When Mo4S2Se3Te3 (P3m1) is calculated with r2SCAN+rVV10, the unit-cell edge length a is 3.354 Å, the lattice parameter c is 26.70 Å, the ρ_calc is 6.816 g cm⁻³ and the avg. NN distance rNN is 2.557 Å. When ordered Ge0.25Si0.75C (P3m1, No. 156) is calculated with PBEsol, the unit-cell edge length a is 3.116 Å, the lattice parameter c is 10.20 Å, the ρ_calc is 3.967 g cm⁻³, the avg. NN distance rNN is 1.895 Å, the shortest bond length from C to its first coordination sphere is 1.876 Å and the longest center-to-vertex distance in the C coordination polyhedron is 1.990 Å. We ran PBEsol on TiVO4 (I-4m2, No. 119) and found that its unit-cell edge length a is 3.744 Å, its lattice parameter c is 9.374 Å, its ρ_calc is 4.114 g cm⁻³ and its avg. NN distance rNN is 1.910 Å. We ran PBE on tetragonal GeO2 ((001) biaxial strain, ε = -1%) and found that its unit-cell edge length a is 4.441 Å, its lattice parameter c is 2.926 Å, its ρ_calc is 6.020 g cm⁻³, its avg. NN distance rNN is 1.903 Å, its shortest bond length from Ge to its first coordination sphere is 1.903 Å and its longest center-to-vertex distance in the Ge coordination polyhedron is 1.923 Å. Experimentally, unstrained GeO2 (P42/mnm) has a = 4.396 Å (298 K, X-ray powder diffraction). Experimentally, unstrained GeO2 (tetragonal, P42/mnm) has a density of 6.24 g/cm³. We ran PBE on K2Sn2AsSb (P3m1) (-2% uniaxial strain along [1-100]) and found that its unit-cell edge length a is 4.271 Å, its lattice parameter c is 13.13 Å, its ρ_calc is 4.051 g cm⁻³, its avg. NN distance rNN is 3.041 Å, its shortest bond length from Sn to its first coordination sphere is 2.781 Å and its longest center-to-vertex distance in the Sn coordination polyhedron is 2.899 Å. When ZrTiSi2 (Pmn21) (-0.5% biaxial strain in the (001) plane) is calculated with PBE, the unit-cell edge length a is 3.708 Å, the b lattice parameter is 6.739 Å, the lattice parameter c is 5.197 Å, the ρ_calc is 4.994 g cm⁻³, the avg. NN distance rNN is 2.539 Å and the shortest bond length from Si to its first coordination sphere is 2.435 Å. When AlAsO4 (I-4) (-3% uniaxial strain along [001]) is calculated with PBEsol, the unit-cell edge length a is 5.179 Å, the lattice parameter c is 7.338 Å, the ρ_calc is 2.800 g cm⁻³, the avg. NN distance rNN is 1.706 Å, the shortest bond length from As to its first coordination sphere is 1.696 Å and the longest center-to-vertex distance in the As coordination polyhedron is 1.696 Å. As measured, unstrained AlAsO4 (alarsite, P3121) has a density of 3.32 g/cm³. We ran r2SCAN on chalcopyrite ZnGeP2 (I-42d, No. 122) ((001) biaxial strain, ε = -3%) and found that its unit-cell edge length a is 5.279 Å, its lattice parameter c is 11.01 Å, its ρ_calc is 4.329 g cm⁻³, its avg. NN distance rNN is 2.316 Å, its shortest bond length from P to its first coordination sphere is 2.313 Å and its longest center-to-vertex distance in the P coordination polyhedron is 2.325 Å. Experimentally, unstrained ZnGeP2 (I-42d) has a density of 4.12 g/cm³ (single crystal). Experimentally, unstrained ZnGeP2 (chalcopyrite, I-42d) has a = 5.465, c = 10.771 Å. We ran PBE+U on Ca4FeWO8 (Cmmm, No. 65) and found that its unit-cell edge length a is 5.603 Å, its b lattice parameter is 11.97 Å and its lattice parameter c is 5.636 Å. When NaBH8O7 (P-1, No. 2) is calculated with PBE+D3(BJ), the unit-cell edge length a is 6.614 Å, the b lattice parameter is 6.981 Å, the lattice parameter c is 7.239 Å, the ρ_calc is 1.800 g cm⁻³, the avg. NN distance rNN is 1.153 Å and the shortest bond length from H to its first coordination sphere is 0.978 Å. In experiments on NaBH8O7 (P-1), a = 6.837 Å (single crystal, single-crystal X-ray diffraction, on the paper's own axes) and the density is 1.7 g/cm³. We ran PBEsol on Pb3HgSnS5 (I4mm, No. 107) (under 4 GPa) and found that its unit-cell edge length a is 4.037 Å, its lattice parameter c is 28.18 Å, its ρ_calc is 7.965 g cm⁻³, its avg. NN distance rNN is 2.746 Å, its shortest bond length from S to its first coordination sphere is 2.636 Å and its longest center-to-vertex distance in the S coordination polyhedron is 2.970 Å. We ran PBE on Co2Au2In3Al3 (Pm) (-1.2% biaxial strain in the (001) plane) and found that its unit-cell edge length a is 5.306 Å, its b lattice parameter is 4.271 Å, its lattice parameter c is 7.877 Å, its ρ_calc is 8.718 g cm⁻³, its avg. NN distance rNN is 2.548 Å and its shortest bond length from Al to its first coordination sphere is 2.412 Å.